First-principles data

formula  symmetry  case  expt.  method  result
triclinic Ga<sub>4</sub>Sc<sub>2</sub>AlInO<sub>12</sub>  No. 1  -  -  PBE  hole effective mass (harmonic mean over directions) 5.138 m_e
rhombohedral InGaSbBi(11-20) surface  No. 160  6.8 Å slab  -  PBEsol  density of states within about 0.2 eV of the Fermi energy 0.126 states/eV per atom
orthorhombic silicon dioxide (SiO<sub>2</sub>)  No. 20  (110) surface, 13.1 Å slab  SiO2 (phase not stated): electron affinity = 0.9 eV  LDA  E<sub>vac</sub> − E<sub>CBM</sub> 5.1 eV
3R-CaSi2  R-3m  (10-11) surface, 12.9 Å film  bulk CaSi2 (3-layer polytype, R-3m): band gap = 0 eV (metallic, no gap)  revPBE  theoretical band gap 0.0 eV